## VF4 in P21/c
r²SCAN+D3(BJ) results
formation energy: -3.08 eV/atom
lab value: formation enthalpy = -1412 kJ/mol (298 K, tabulated standard value)

## RbNiCl3 in P63/mmc, No. 194
GGA-PBEsol results
formation energy: -1.22 eV/atom

## TaSn2S3Se3 in Cm, No. 8
PET-OMAD-S (machine-learned potential) results
remark: doubtful: it includes the strain energy of another functional's geometry
formation energy: -0.54 eV/atom

## PbAs2O6 in P-31m, No. 162
GGA-PBE results
formation energy: -1.28 eV/atom

## AgBiPI in R3m, No. 160
MACE-MPA-0 (machine-learned potential) results
formation energy: -0.05 eV/atom

## Sn7PbS2Se2Te4 in P1, No. 1
GGA-PBEsol results
formation energy: -0.37 eV/atom

## InSbSTe2 in R3m, No. 160, isolated sheet, 1-layer slab
MACE-MPA-0+D3(BJ) (machine-learned potential) results
formation energy: -0.21 eV/atom

## NaHFCl in R3m
GGA-PBE results
formation energy: -1.71 eV/atom

## Zn3SiSe in P3m1, sheet, 1 layer
r²SCAN+D3(BJ) results
formation energy: 0.09 eV/atom

## Pb2MoWO8 in I-4, No. 82
r²SCAN results
formation energy: -2.05 eV/atom

## NbWSi4 in P21/m, No. 11
PET-MAD-S 1.6 (machine-learned potential) results
formation energy: -0.38 eV/atom

## ordered Al1.5In0.5S3 in R3, No. 146
MACE-MPA-0 (machine-learned potential) results
formation energy: -0.87 eV/atom

## AlIn3BP5 in Cm, No. 8
SevenNet-0 (machine-learned potential) results
formation energy: -0.18 eV/atom

## CdZn2S2Se in P3m1, No. 156
r²SCAN results
formation energy: -0.83 eV/atom

## MoAsF in R3m, No. 160
DFT-LDA results
formation energy: -0.99 eV/atom

## ordered Sb2S1.5Se1.5 in Pmn21, No. 31, isolated sheet, 1-layer slab
DFT-LDA results
remark: doubtful: it includes the strain energy of another functional's geometry
formation energy: -0.19 eV/atom